tetragonal Ti₂Nb₂Co₅Ni (P4/mmm) by DFT (PBE) → total magnetic moment per atom 0.42 μB per atom
cubic LaPbAlNbO₆ (F-43m), (111) in-plane biaxial strain of +2%, no out-of-plane cell relaxation by PET-OMat-S (machine-learned potential) → total energy per atom referenced to zero strain 8.371 meV atom⁻¹, average in-plane stress (tensile positive) 5.160 GPa
cubic InBr (indium(I) bromide) (Pm-3m) by hybrid DFT (HSE06) → calculated direct band gap 1.644 eV; vs observed: InBr (Cmcm): smallest direct gap 2.33 eV (2 K, polarised reflection)
monoclinic InGaAl₂O₆ (Cm), under uniaxial strain of +1% in the [100] direction, other dimensions fixed by DFT (PBE) → calculated direct band gap 2.224 eV
NiAs-type nickel(II) telluride, under biaxial strain of -0.5% in the (0001) plane by DFT (PBEsol) → lattice parameter a 3.953 Å, cell length c 5.198 Å, ρ 8.794 g/cm^3, mean nearest-neighbour distance 2.613 Å, distance from nickel to the closest atom in its first coordination shell 2.599 Å, maximum first-shell Ni–neighbour separation r_max 2.626 Å; vs observed: unstrained NiTe (NiAs type, P63/mmc): a = 3.96, c = 5.35 Å, density 8.37 g/cm³ (powder, X-ray density)
rhombohedral RbLuSbI (R3m), under 4 GPa by DFT (PBE) → calculated direct band gap 1.400 eV
trigonal CoAg₂Al₃ (P3m1), AFM, alternating (10-10) planes by BLYP → total magnetic moment per atom 0.00 μB per atom
PbZnSe2 (R-3m), -2.4% biaxial strain in the (0001) plane by DFT (PBEsol) → V/N 22.4 Å³ per atom
tetragonal Ir₂Pd (I4/mmm), -1.5% [001] uniaxial strain by DFT (PBE) (remark: without LO-TO splitting) → highest optical phonon frequency at Γ 191 cm^-1
rhombohedral ZrSiC₂ (R3m), under biaxial strain of +3.6% in the (0001) plane by DFT (PBEsol) → lowest zone-centre optic mode frequency (negative when imaginary) 145.0 cm^-1
Hf3ZrN4 (Pm-3m) by DFT (PBE) → V/N 11.8 Å³ per atom
MoNi (P4/mmm), +1.6% biaxial strain in the (001) plane by DFT-LDA → DOS near E_F (about ±0.2 eV) 1.032 states/eV per atom, average electron speed at the Fermi level 3.931 10⁵ m/s, total energy per atom referenced to zero strain 6.123 meV atom⁻¹, average in-plane stress (tensile positive) 5.521 GPa